Calculations on TaSiC2 in P3m1 with PET-OMAD-S (machine-learned potential) yield a lowest zone-centre optic mode frequency (negative when imaginary) of 63.77 cm^-1.
Calculations on the (001) surface plane of W4GaS8 in F-43m, No. 216 (9.8 Å thick film) with revPBE yield a density of states N(E) averaged over approximately EF ± 0.2 eV of 0.363 states/eV per atom.
With AM05, we obtain for Cd-site Ag (Ag_Cd) in Li2AuCd in Fm-3m, No. 225 (1-in-8 replacement) (remark: doubtful: it includes the strain energy of another functional's geometry) a ΔE_sub of 0.14 eV.
Calculations on Mo2S2SeTe in Cm, No. 8 with PBE+D3(BJ) yield a harmonic average of the effective mass of holes over crystal directions of 0.843 mₑ.
With GGA-PBEsol, we obtain for Cr-site Zr (Zr_Cr) in HfCr3N4 in Pm-3m, No. 221 (1-in-12 replacement) (remark: not the ground state; doubtful) a ΔE_sub of -3.05 eV.
With HSE06@PBE, we obtain for the (100) surface plane of monoclinic AlGaO3 (5.2 Å thick film) an ionization energy of 8.05 eV.
Calculations on the (11-20) surface plane of AlBAs2 in R3m, No. 160 (9.2 Å thick film) with PBE0@PBE yield a calculated min. direct gap of 2.128 eV.
With LDA, we obtain for the (100) surface plane of NbMoAs2 in Imm2, No. 44 (6.7 Å thick film) a workfunction of 4.57 eV.
With PBE+D3(BJ), we obtain for the (010) surface plane of GeSi2N4 in P21/m, No. 11 (4.4 Å thick film) a calculated min. direct gap of 0.733 eV.
Calculations on a neutral O vacancy (V_O) (next to 3 Ga and 1 Mg) in inverse spinel magnesium gallium oxide in Imma, No. 74 (28-atom supercell, elemental reference states) with r2SCAN+D3(BJ) (remark: doubtful: it includes the strain energy of another functional's geometry) yield a formation enthalpy of 5.53 eV.
Calculations on a 2D sheet of Hf4TiSe10 in C2/m, No. 12 (1 ML) with PBE+D3(BJ) yield an ionization energy of 5.33 eV.
With GGA-PBE, we obtain for B substituting for Ge (site 2 of 2) in GeO2 in Cmmm (under +0.75% of biaxial strain in the (110) plane, 25% B) (remark: doubtful) a relative change in mean atomic volume of 2.521 %.
With r²SCAN, we obtain for the (11-20) surface of CoCu in R-3m (7.5 Å film) a density of states N(E) averaged over approximately EF ± 0.2 eV of 0.622 states/eV per atom, a spin polarization near EF of -47.57 % and a maximum spin magnetic moment on a single atom of 2.023 Bohr magnetons.
Calculations on the (110) surface plane of WPt in P4/mmm, No. 123 (11.6 Å thick film) with optB88-vdW yield a density of states N(E) averaged over approximately EF ± 0.2 eV of 0.884 states/eV per atom.
Calculations on the (0001) surface of B6P in R-3m (7.9 Å film) with r2SCAN+D3(BJ) yield an ionization energy of 5.73 eV.
Measurements on Sr2VO4 (I4/mmm) find a volume of 13.22 Å³/atom (diffraction). Calculations on α-Sr2VO4 with GGA-PBEsol yield an atomic volume of 12.8 Å³ per atom.
With PBE+D3(BJ), we obtain for BiSbSTe2 in R3m, No. 160 an electron effective mass of 0.24 mₑ.
With r²SCAN, we obtain for the (100) surface plane of NiFe in C2/m, No. 12 (16.2 Å thick film) a workfunction of 4.92 eV.
Calculations on Pt3NiAl6 in P3m1 with r²SCAN yield a density of states N(E) averaged over approximately EF ± 0.2 eV of 0.179 states/eV per atom.
As measured, bulk Sb2SeTe2 (alloy, R-3m) has a band gap of 0.38 eV (4.2 K, infrared transmission). Calculations on a 2D sheet of Sb2SeTe2 in R3m, No. 160 (layer count 3) with HSEsol yield a calculated band-gap energy of 0.23 eV.
With GGA-PBEsol, we obtain for the (100) surface of Fe2Ni in C2/m (18.4 Å film) an E_surf of 2.45 J m⁻².
Calculations on the (11-20) surface plane of PtNiAl3 in P3m1, No. 156 (8.2 Å thick film) with r2SCAN+rVV10 (remark: doubtful: it includes the strain energy of another functional's geometry) yield an E_surf of 1.89 J m⁻².
When OsSb2 (Pnnm) is measured, the band gap is 0.2 eV. With HSE06, we obtain for OsSb2 in Pnnm a calculated band-gap energy of 0.85 eV.
With AM05, we obtain for the (110) surface plane of rock-salt zirconium mononitride in Fm-3m, No. 225 (8.1 Å thick film) (remark: doubtful: it includes the strain energy of another functional's geometry) an E_surf of 3.00 J m⁻².